Computed values

[PBE] wurtzite zinc sulfide (11-20) surface in P63mc, slab thickness = 5.8 Å: calculated lowest direct bandgap = 2.733 eV; vs measured: bulk ZnS (2H, P63mc): band gap 3.91 eV (2 K, gap at Gamma)
[HSE06@PBE] Mg2ZnS3 in P-3m1, (11-20) surface, 9.1 Å film: calculated lowest direct bandgap = 2.048 eV
[PBE] hafnium germanate (100) surface in Cmmm, slab thickness = 9.8 Å: calculated lowest direct bandgap = 0.555 eV
[HSE06] LiBeAs in P4/nmm, (100) surface, 3.7 Å film: calculated lowest direct bandgap = 2.073 eV
[HSEsol] tantalum arsenide (100) surface in I41md, slab thickness = 3.4 Å: calculated lowest direct bandgap = 0.466 eV
[PBE0@PBE] orthorhombic perovskite lanthanum indate: calculated lowest direct bandgap = 4.756 eV
[HSE06@PBE] AsSbI6 in R3, two-dimensional structure, 1 layer thick: calculated lowest direct bandgap = 2.781 eV
[HSE03] silver bifluoride (11-20) surface in R-3m, slab thickness = 9.3 Å: calculated lowest direct bandgap = 3.490 eV
[HSE06@PBE] MgZnO2 (magnesium zinc oxide) in P4/mmm, (110)-oriented surface, slab thickness = 10.6 Å: calculated lowest direct bandgap = 4.306 eV; vs measured: MgZnO2 (alloy, P63mc): band gap 4.5 eV (film)
[PBEsol] AuGaSeTe (11-20) surface in R3m, slab thickness = 4.3 Å: calculated lowest direct bandgap = 1.638 eV
[HSE06@PBE] YAlO3, (11-20) film, about 8 Å thick (on the ordered crystal's own axes): calculated lowest direct bandgap = 5.662 eV
[PBE] ScGaN2 in R-3m, (11-20) surface, 4.6 Å film: calculated lowest direct bandgap = 0.246 eV